DFT results

NiWO4 in P2/c, +2% uniaxial strain along [100] by r2SCAN meta-GGA (remark: not the ground state) => a 4.674 Å, b-axis lattice constant 5.618 Å, c-axis length 4.882 Å, density 7.941 g/cm³, average nearest-neighbor distance ⟨dNN⟩ 1.877 Å, shortest bond length from O to its first coordination sphere 1.804 Å; vs measured: NiWO4 (P2/c): a = 4.599, b = 5.661, c = 4.907 Å (powder, on the paper's own axes)
tetragonal Ta₃VS₁₀ in P4mm, #99, pressure: 2 GPa by GGA-PBE => a 6.393 Å, c-axis length 10.96 Å, density 3.389 g/cm³, average nearest-neighbor distance ⟨dNN⟩ 2.264 Å, shortest bond length from Ta to its first coordination sphere 2.216 Å, longest Ta bond length in the first coordination shell 2.345 Å
Pt2PdNiSi4 in Pm, +1% uniaxial strain along [001] by GGA-PBE => a 5.497 Å, b-axis lattice constant 3.527 Å, c-axis length 6.015 Å, density 9.504 g/cm³, average nearest-neighbor distance ⟨dNN⟩ 2.397 Å, shortest bond length from Ni to its first coordination sphere 2.367 Å
rhombohedral Cd₂BiTaO₆ in R3̄, #148, -1% isotropic strain within the (0001) plane by GGA-PBE => a 5.762 Å, c-axis length 14.68 Å, density 8.389 g/cm³, average nearest-neighbor distance ⟨dNN⟩ 2.086 Å, shortest bond length from Bi to its first coordination sphere 2.369 Å, longest Bi bond length in the first coordination shell 2.369 Å
perovskite MgCNi₃ by GGA-PBE => a 3.820 Å, density 6.329 g/cm³, average nearest-neighbor distance ⟨dNN⟩ 2.068 Å; vs measured: a = 3.812 Å (cubic anti-perovskite)
tetragonal Sr₂ZrHfO₆ in I4/m, #87 by GGA-PBEsol => a 5.726 Å, c-axis length 8.291 Å, density 6.609 g/cm³, average nearest-neighbor distance ⟨dNN⟩ 2.173 Å
trigonal MoSTe in P3̄m1, #164, +1.5% isotropic strain within the (0001) plane by PBE+D3(BJ) => a 3.369 Å, c-axis length 12.86 Å, density 6.719 g/cm³, average nearest-neighbor distance ⟨dNN⟩ 2.526 Å, shortest bond length from S to its first coordination sphere 2.432 Å, longest S bond length in the first coordination shell 2.432 Å
HfZrW2Mo2 in Imm2 by r2SCAN meta-GGA => a 5.347 Å, b-axis lattice constant 5.391 Å, c-axis length 7.593 Å, density 12.58 g/cm³, average nearest-neighbor distance ⟨dNN⟩ 2.833 Å
monoclinic IrCoGeSi in P2₁, #4, +1.5% isotropic strain within the (001) plane by GGA-PBE => a 4.778 Å, b-axis lattice constant 4.727 Å, c-axis length 4.679 Å, density 11.06 g/cm³, average nearest-neighbor distance ⟨dNN⟩ 2.410 Å, shortest bond length from Si to its first coordination sphere 2.414 Å
monoclinic Rb₂K₂Ni₃O₆ in C2/m, #12 by PBE+U => a 9.240 Å, b-axis lattice constant 6.271 Å, c-axis length 7.924 Å, angle β between the conventional lattice vectors a and c 91.20 deg
tetragonal Hf₃CN₂ in I4/mmm, #139 by GGA-PBEsol => a 3.198 Å, c-axis length 13.64 Å, density 13.70 g/cm³, average nearest-neighbor distance ⟨dNN⟩ 2.251 Å
monoclinic ZrTi₂N₃ in P2/m, #10, uniaxial strain ε = +2.4% along [010] by GGA-PBEsol => a 5.289 Å, b-axis lattice constant 3.144 Å, c-axis length 7.460 Å, density 6.130 g/cm³, average nearest-neighbor distance ⟨dNN⟩ 2.139 Å, shortest bond length from Ti to its first coordination sphere 2.096 Å
hexagonal TaNbN₂ in P6̄, #174, +1.5% isotropic strain within the (0001) plane by GGA-PBEsol => a 5.261 Å, c-axis length 5.745 Å, density 10.92 g/cm³, average nearest-neighbor distance ⟨dNN⟩ 2.090 Å, shortest bond length from N to its first coordination sphere 2.050 Å, longest N bond length in the first coordination shell 2.176 Å
hexagonal WReS₄ in P6̄m2, #187 by PBE+D3(BJ) => a 3.146 Å, c-axis length 12.01 Å, density 8.038 g/cm³, average nearest-neighbor distance ⟨dNN⟩ 2.403 Å
tetragonal CsLiZnF₄ in P4/mmm, #123 by GGA-PBE => a 4.108 Å, c-axis length 7.117 Å, density 3.888 g/cm³, average nearest-neighbor distance ⟨dNN⟩ 2.202 Å
orthorhombic CoZnSnO₄ in Imma, #74 by PBE+U => a 6.059 Å, b-axis lattice constant 6.314 Å, c-axis length 8.787 Å